Computed values

Experiment gives CoF2 (P42/mnm) a volume of 11.69 Å³/atom (diffraction). We ran GGA-PBE on rutile-type cobalt fluoride and found that its volume per atom is 12 A^3/atom. We ran PBE0@PBE on a 2D sheet of Zn2PCl (remark: doubtful) and found that its ionization potential is 5.1 eV. When InGaAl3As5 in Imm2 is calculated with GGA-PBEsol, the calculated electronic band gap is 0.9 eV. As measured, unstrained Cr3Si (Pm-3n) has a volume of 11.81 Å³/atom (diffraction). We ran GGA-PBE on Cr3Si in Pm-3n (-3.6% biaxial strain in the (111) plane) and found that its volume per atom is 11 A^3/atom.